[DFT (PBEsol)] hexagonal Au5La (P6/mmm): density ρ = 15.19 g/cm³, mean nearest-neighbour (NN) spacing = 2.850 Å, a = 5.511 Å, c = 4.669 Å, mean distance d_avg of the 18 nearest atoms from the La site = 3.468 Å
[DFT (r2SCAN)] cubic AlCuMnPt (F-43m), magnetic configuration: parallel: magnetic moment = 1.03 Bohr magnetons per atom
[DFT (r2SCAN)] tetragonal CdPd5Sb (P4/mmm): electronic DOS in a window of about ±0.2 eV centered on the Fermi energy = 0.327 states/eV per atom
[PBEsol+DMFT] tetragonal LaMnNSi (P4/nmm): max. long-lived d moment (PM state) = 1.590 μ_B, maximum equal-time d-shell moment = 2.415 μ_B
[SevenNet-0 (machine-learned potential)] monoclinic F4SbTl (C2) (remark: doubtful: it relaxed to a cell whose proportions differ from the given one's by over 8%): bulk modulus = 12 GPa
[DFT (PBEsol)] trigonal BePbS4Zn2 (P3m1), constrained to the PbBeZn2Se4 lattice (remark: doubtful: the gap is so narrow that the bands may be inverted): conduction-band effective mass = 1.04 m₀
[LDA (VWN)] Fe2CdSi (P4/mmm): electronic DOS in a window of about ±0.2 eV centered on the Fermi energy = 0.920 states/eV per atom, average Fermi velocity = 2.918 10⁵ m/s, spin polarisation near the Fermi level = -44.38 %, largest atomic spin magnetic moment = 1.034 μ_B
[DFT (PBEsol)] Mg6TiS8 (Fm-3m) (remark: without LO-TO splitting): highest optical phonon frequency at Γ = 359 cm^-1
[r2SCAN+rVV10] tetragonal AgAlMg2Te4 (I-42m): enthalpy of formation = -0.71 eV atom⁻¹
[DFT (r2SCAN)] BaGe3O4 (P-62c), +1.6% biaxial strain in the (10-10) plane: conduction-band effective mass = 0.52 m₀
[hybrid DFT (HSE06)] rhombohedral nickel(II) oxide (NiO) (R-3m), under uniaxial strain of +0.75% in the [1-100] direction: largest atomic spin magnetic moment = 1.667 μ_B [experiment: unstrained NiO (R-3m): ordered moment 1.94 μB (for Ni, 2 K, neutron powder diffraction)]
[DFT (r2SCAN)] cubic Ba4P2S (Fd-3m): calculated minimum vertical band gap = 1.349 eV
[DFT (LDA)] Nb2Co4Al3 (P-3m1) (remark: doubtful): enthalpy of formation = -0.37 eV atom⁻¹
[PET-OMat-S (machine-learned potential)] tetragonal NbRe4W2 (I4mm) (remark: without LO-TO splitting): highest optical phonon frequency at Γ = 217 cm^-1
[r2SCAN+D3(BJ)-ATM] trigonal AlSnV6 (P-3): enthalpy of formation = -0.15 eV atom⁻¹
[GFN1-xTB (tight binding)] hexagonal Cu7Rh (P-6m2): cell volume per atom = 15.1 Å3/atom
[optPBE-vdW] orthorhombic Ga2Gd9Zn (Cmmm): calculated band-gap energy = 0.00 eV
[SevenNet-l3i5 (machine-learned potential)] tetragonal CuHfPd (I4mm): cell volume per atom = 16.0 Å3/atom
[GLLB-SC] tetragonal BeCdGe2P4 (I-4): hole effective mass (harmonic mean over directions) = 0.258 m₀
[MS1] monoclinic Ag2CoCu3Sn2 (Pm): electronic DOS in a window of about ±0.2 eV centered on the Fermi energy = 0.473 states/eV per atom
[SevenNet-0 (machine-learned potential)] SnTiF6 (Fm-3m): min. optical phonon freq. at Γ (imag. as negative) = -47.65 cm^-1
[SCAN+rVV10] β-lead(IV) oxide: cell volume per atom = 14.0 Å3/atom [experiment: volume 13.88 Å³/atom (diffraction)]
[PBEsol+SOC] cubic C4Cr3Nb (Pm-3m), -1% isotropic strain within the (001) plane: electronic DOS in a window of about ±0.2 eV centered on the Fermi energy = 0.949 states/eV per atom, largest atomic spin magnetic moment = 0.917 μ_B, largest absolute orbital contribution to an atom's magnetic moment = 0.012 μ_B
[PET-MAD-S 1.6+D3(BJ) (machine-learned potential)] monoclinic C2H8IN (C2/m): cell volume per atom = 11.2 Å3/atom